We ran DFT (LDA) on InCl2Br in C2/m and found that its formation energy is -1.30 eV per atom.
We ran DFT (LDA) on HfZrIr4Ga2 in Cmmm and found that its calculated band gap is 0.00 eV.
When Sr3CaMg2 in P4/mmm (in the unit cell of Ba3CaMg2) is calculated with vdW-DF3-opt1, the density of states within about 0.2 eV of the Fermi level is 1.070 states/eV per atom.
When CaYAg2Ge2 in P-3m1 is calculated with DFT-PBEsol (remark: without LO-TO splitting), the highest zone-center phonon is 204 cm⁻¹.
We ran DFT-PBEsol on HfTaCSb in P63mc (in the unit cell of HfZrCSb) and found that its calculated band gap is 0.00 eV.
We ran DFT-PBEsol on CsZnP in P63/mmc and found that its electron effective mass is 0.33 electron masses.
We ran PBEsol+D3(BJ) on CaO in F-43m and found that its formation energy is -3.01 eV per atom. Experiment gives CaO (Fm-3m) a formation enthalpy of -635 kJ/mol (298 K, Kubaschewski thermochemical tables).
We ran MACE-MPA-0 (machine-learned potential) on NbFeNiIn in Imm2 and found that its highest zone-centre vibration of the computed cell is 200.9 cm⁻¹.
When CsRbAu2Te2Se4 in C2 ([100] axis strained uniaxially by +0.5%) is calculated with DFT-r2SCAN (remark: without LO-TO splitting), the highest zone-center phonon is 231 cm⁻¹.
When cubic perovskite CsYbCl3 in Pm-3m ([110] axis strained uniaxially by +1.6%) is calculated with r2SCANh, the calculated smallest direct gap is 2.254 eV.
We ran DFT (LDA) on Cd2Zn2S3Se in Cmm2 and found that its volume is 21.8 Å³ per atom.
When Fe2CoPt3 in P2/m is calculated with PET-OMat-S (machine-learned potential), the shear modulus (Hill average) is 87.03 GPa, the Young's modulus (Hill average) is 225.9 GPa, the Poisson's ratio (Hill average) is 0.298, the longitudinal speed of sound in a polycrystal is 4.473 km/s, the transverse speed of sound in a polycrystal is 2.400 km/s and the elastic Debye temperature is 332.3 K.